Simulation summary

crystal & space group & case & method & remark & result & measured \\
\hline
ZrO$_2$ & - & (110) thin film, ~7 Å thick & HSE06 & - & calculated min. direct gap 5.318 eV & - \\
AlCsC$_2$O$_6$ & R$\bar{3}$ & neutral interstitial aluminum (Al$_{\mathrm{i}}$), supercell size: 40 atoms, reference: pure elements & LDA & doubtful: it includes the strain energy of another functional's geometry & ΔE$_f$ 2.86 eV & - \\
Ga$_2$Zn$_2$Y (100) & P4/nmm & slab thickness = 6.1 Å & PBEsol & - & calculated band gap E$_g$ 0.00 eV & - \\
Al$_2$Ag$_2$Sr (100) & I4/mmm & slab thickness = 4.3 Å & SCAN+rVV10 & doubtful & density of states N(E) averaged over approximately E$_F$ ± 0.2 eV 0.705 states/eV per atom & - \\
RhBi2 & P21/c & (010) surface, 6.8 Å film & WC & - & IP 4.14 eV & - \\
In$_2$AlAs$_3$ & Cmc2$_1$ & - & r2SCAN & - & directional harmonic mean hole mass ⟨1/m$_h$*⟩⁻¹ 0.164 m_e; G$_{Hill}$ 33.06 GPa; polycrystalline Young's modulus (Hill) 84.51 GPa; energy of mixing ΔE$_{mix}$ (reference states: InAs and AlAs, both in space group P63mc) -0.164 meV atom⁻¹; ν$_{VRH}$ 0.278; hardness (Vickers, empirical estimate) 4.992 GPa & - \\
Pb$_7$S$_5$SeTe & Imm2 & neutral sulfur vacancy (V$_{\mathrm{S}}$) (site 3 of 5), supercell size: 28 atoms, reference: pure elements & PBEsol & - & ΔE$_f$ 2.08 eV & - \\
BiBa$_4$Se$_2$ & I4$_1$/amd & substitutional zirconium on the barium site (Zr$_{\mathrm{Ba}}$), substitution level 1/16 & HSE06 & - & substitution energy E$_{sub}$ 3.13 eV & - \\
Cu2Al & P-3m1 & (10-10) surface, 7.1 Å film & HSE06 & doubtful: it includes the strain energy of another functional's geometry & surface energy σ 1.52 J m⁻² & - \\
Ti$_4$GeSi (101) & P4/mcc & slab thickness = 5.8 Å & r2SCAN & - & density of states N(E) averaged over approximately E$_F$ ± 0.2 eV 0.858 states/eV per atom & - \\
Ni$_2$ScSb (11$\bar{2}$0) & P6$_3$/mmc & slab thickness = 10.5 Å & HSE06 & - & density of states N(E) averaged over approximately E$_F$ ± 0.2 eV 0.387 states/eV per atom & - \\
Ga$_5$MoSc$_2$ (100) & I4mm & slab thickness = 15.3 Å & r2SCAN & - & density of states N(E) averaged over approximately E$_F$ ± 0.2 eV 0.451 states/eV per atom & - \\
VMg$_2$O$_3$ & Immm & substitutional sulfur on the oxygen site (S$_{\mathrm{O}}$) (site 2 of 2), substitution level 1/18 & r2SCAN & - & lattice parameter a 3.003 Å; unit-cell parameter b 4.313 Å; unit-cell edge length c 9.194 Å; doped-site bond distance d$_{avg}$, averaged over the 6 nearest neighbours 2.305 Å; change in average atomic volume 4.465 % & - \\
CuSrBaGe & - & (11$\bar{2}$0) thin film, ~9 Å thick, indexed on the ordered crystal's axes & SOGGA & - & density of states N(E) averaged over approximately E$_F$ ± 0.2 eV 0.753 states/eV per atom & - \\
IrRbTe$_2$ (11$\bar{2}$0) & R$\bar{3}$m & slab thickness = 6.2 Å & PBEsol & - & surface energy σ 0.63 J m⁻² & - \\
Al2TaNbO8 & Cm & N substituting for O (site 8 of 8), 12.5% N & GW (G₀W₀@r2SCAN) & - & calculated largest energy gap near the Fermi level 2.554 eV; calculated electronic gap between occupied and empty levels 2.554 eV & - \\
PdCuZn2 & P4/mmm & neutral Cu-on-Zn antisite, 32-atom cell, from the pure elements & r2SCAN & - & ΔE$_f$ 0.30 eV & - \\
Ru$_2$MoSi & P4/mmm & - & HSE06 & - & density of states N(E) averaged over approximately E$_F$ ± 0.4 eV 0.418 states/eV per atom & - \\
TiTe & P4/nmm & 2D sheet, 2-layer stack & rVV10 & - & density of states N(E) averaged over approximately E$_F$ ± 0.2 eV 0.919 states/eV per atom & - \\
Zn$_4$Cd$_2$S$_3$Se$_3$ & Pmm2 & substitutional bismuth on the selenium site (Bi$_{\mathrm{Se}}$) (site 2 of 3), substitution level 1/6 & r2SCAN+D3(BJ) & doubtful & substitution energy E$_{sub}$ 3.04 eV & - \\
Ir$_3$FeRu (100) & C2/m & slab thickness = 9.7 Å & r2SCAN & doubtful & density of states N(E) averaged over approximately E$_F$ ± 0.2 eV 1.052 states/eV per atom; near-E$_F$ spin polarization -8.24 %; largest on-site spin moment 3.040 μB & - \\
SrMgAu2Zn2 & P-3m1 & - & PBEsol & without LO-TO splitting & highest optical phonon frequency at Γ 221 cm-1 & - \\
PtPd$_2$Yb & P4/mmm & - & LAK & - & volume 17.6 Å3/atom & - \\
Y4AuGaO & P21/m & neutral Au vacancy, 28-atom cell, from the pure elements & PBEsol & - & ΔE$_f$ 3.00 eV & - \\
NbS & P$\bar{3}$m1 & substitutional iodine on the sulfur site (I$_{\mathrm{S}}$), substitution level 1/18 & rev-vdW-DF2 & - & density of states N(E) averaged over approximately E$_F$ ± 0.4 eV 0.640 states/eV per atom & - \\
Heusler NbCo2Al & Fm-3m & - & PBEsol & - & density of states N(E) averaged over approximately E$_F$ ± 0.4 eV 0.528 states/eV per atom; near-E$_F$ spin polarization 13.50 %; largest on-site spin moment 0.993 μB & ordered moment 0.67 μB (for Co) \\
RhMnSb (110) & F$\bar{4}$3m & slab thickness = 6.4 Å & HSE06 & - & work function Φ 4.38 eV & - \\
Al$_7$Ni$_4$Co$_3$ & Pm & neutral antisite cobalt on the nickel sublattice (Co$_{\mathrm{Ni}}$) (site 1 of 4), 28-atom simulation cell & LDA & doubtful: the result may owe much to the strain of another method's geometry & density of states N(E) averaged over approximately E$_F$ ± 0.4 eV 0.571 states/eV per atom & - \\
PtPdRb$_2$O$_4$ (010) & Amm2 & slab thickness = 4.9 Å & PBEsol & - & work function Φ 3.07 eV & - \\
KTe (11$\bar{2}$0) & P6$_3$/mmc & slab thickness = 5.6 Å & PBEsol & - & IP 2.99 eV & - \\
W$_{11}$MoTa$_{24}$ & Cm & - & OFR2 & - & density of states N(E) averaged over approximately E$_F$ ± 0.4 eV 0.959 states/eV per atom & - \\
PdBe$_{12}$ & I4/mmm & neutral hydrogen interstitial (H$_{\mathrm{i}}$), 52-atom simulation cell & HSEsol & - & density of states N(E) averaged over approximately E$_F$ ± 0.4 eV 0.119 states/eV per atom & - \\